We ran MACE-MPA-0 (machine-learned potential) on Y2InGa2As5 [I4mm] and found that its volume is 22.6 Å³/atom.
When WSCl4 [No. 2] is calculated with PET-OMat-S+D3(BJ) (machine-learned potential), the volume is 25.4 Å³/atom. In experiments on WSCl4 (P-1), the volume is 26.27 Å³/atom (diffraction).
When NaScS2 [No. 166] (uniaxial [11-20] strain of -1.5%) is calculated with DFT-PBEsol, the volume is 19.5 Å³/atom.
When body-centered cubic W is calculated with DFT-r2SCAN, the volume is 15.9 Å³/atom. In experiments on it, the volume is 15.85 Å³/atom (diffraction).
When NiAs-type NbS [P63/mmc] (at 7.5 GPa) is calculated with DFT (LDA), the volume is 14.5 Å³/atom. As measured, NbS (P63/mmc) at ambient pressure has a volume of 15.42 Å³/atom (diffraction).
When Ti2GaN [P63/mmc] (-0.8% uniaxial strain along [1-100]) is calculated with DFT-PBEsol, the volume is 12.6 Å³/atom.
When Ca2AgSbS4 [No. 74] (Imma ordering, 62% unlike pairs) is calculated with MACE-MPA-0 (machine-learned potential), the volume is 22.5 Å³/atom.
When HfPd4Ga3 [No. 166] is calculated with PET-OMAD-S (machine-learned potential), the volume is 15.2 Å³/atom.